[GGA-PBEsol] YPtP (P-6m2): cell volume per atom = 19 Å³ per atom
[r²SCAN+D3(BJ)] ordered AlTe0.75Se0.25At (P1): cell volume per atom = 37 Å³ per atom
[PET-OMat-S (machine-learned potential)] Al3Mo4Pt (Cmm2): cell volume per atom = 15 Å³ per atom
[LDA] KHO (P21): cell volume per atom = 12 Å³ per atom [observed: KHO (P21/c): volume = 14.04 Å³/atom (diffraction)]
[LDA] Mg4PbSeTe4 (I4/mmm), under 2 GPa: cell volume per atom = 25 Å³ per atom
[vdW-DF] BaIr (R-3m) (remark: doubtful): cell volume per atom = 36 Å³ per atom
[OFR2] BaAuGe (P-6m2): cell volume per atom = 27 Å³ per atom
[GGA-PBEsol] AgCuF6 (R-3): cell volume per atom = 13 Å³ per atom
[BLYP+SOC] ScHfIrRh (F-43m): cell volume per atom = 18 Å³ per atom
[r²SCAN+SOC] CaIn2O6Sn (R3), under 12 GPa: cell volume per atom = 12 Å³ per atom
[optB88-vdW] Au2InSn3 (P-4m2): cell volume per atom = 26 Å³ per atom
[PBEsol+D3] ordered BaAl2Si1.5Ge0.5 (P-4m2): cell volume per atom = 21 Å³ per atom